formula  symmetry  case  theory  remark  result  experiment
trigonal CdZn2SeTe2  P3m1, #156  -  DFT (PBEsol)  -  bulk modulus 49 GPa  -
rhombohedral ordered MgS0.5Se0.5  R-3m, #166  -  DFT (PBEsol)  -  mean electron mass 0.31 electron masses  -
Pb2SiC  Pmm2  -  optB88-vdW  -  density of states within about 0.2 eV of the Fermi level 0.347 states/eV per atom; mean Fermi velocity 8.360 10⁵ m/s  -
RbW2O6  Fm-3m  -  r2SCAN meta-GGA  -  calculated band gap 0.00 eV  -
HfTiO4  C2/m  +1.5% biaxial strain in the (001) plane  DFT (PBEsol)  -  energy relative to the unstrained cell 6.356 meV/atom; mean in-plane stress, positive in tension 5.082 GPa  -
rhombohedral ordered Sc0.5Ga0.5N  R-3m, #166  -  DFT-LDA  -  calculated smallest direct gap 2.783 eV  -
trigonal In2Ga4As5Sb  P3m1, #156  +2% uniaxial strain along [11-20]  PBE+D3  -  volume 26.4 Å³ per atom  -
tetragonal TiSnS4  I-4, #82  -  DFT (PBEsol)  -  lowest optical phonon at the zone centre (negative if imaginary) 72.89 cm⁻¹  -
alpha-MnTe  P6_3/mmc, #194  +0.8% biaxial strain in the (0001) plane  WC  -  net moment 0.00 μB per atom  -
monoclinic Sn4Ge3Si5  Cm, #8  -  GFN1-xTB (tight binding)  -  volume 26.9 Å³ per atom  -
trigonal PtS2  P-3m1, #164  -  r2SCAN+D3(BJ)-ATM  doubtful: it relaxed to a cell whose proportions differ from the given one's by over 8%  calculated band gap 0.97 eV  band gap 0.7 eV (powder, quoted from Hulliger)
trigonal ordered In0.25Ga0.25Al0.5P  P3m1, #156  -  PBE+D3(BJ)  -  volume 21.5 Å³ per atom  -
orthorhombic In2AlAsSb2  F222, #22  -3% biaxial strain in the (001) plane  DFT (PBEsol)  -  longest distance from Al to its first shell of neighbours 2.986 Å; strain normal to the (001) plane 2.414 %  -
Ta2O5  Cmmm  -1% biaxial strain in the (100) plane  optB88-vdW  -  volume 13.6 Å³ per atom  unstrained Ta2O5 (Pmmm): volume 12.73 Å³/atom (diffraction)
α-LiAlO2  R-3m  +1.6% uniaxial strain along [1-100]  DFT (PBE)  -  lattice constant a 2.861 Å; lattice constant c 14.34 Å; density 3.263 g/cm³; mean distance to the nearest neighbour 1.977 Å; shortest distance from Al to its first shell of neighbours 1.930 Å; longest distance from Al to its first shell of neighbours 1.956 Å  unstrained LiAlO2 (R-3m): a = 2.799, c = 14.18 Å; unstrained LiAlO2 (α, R-3m): density 3.401 g/cm³
LaCu2  P6/mmm  -  DFT (PBEsol)  -  density 7.437 g/cm³; mean distance to the nearest neighbour 2.681 Å; lattice constant a 4.282 Å; lattice constant c 3.740 Å; mean distance from the Cu site to its 3 nearest neighbours 2.472 Å  a = 4.346, c = 3.807 Å (AlB2 type, X-ray powder diffraction)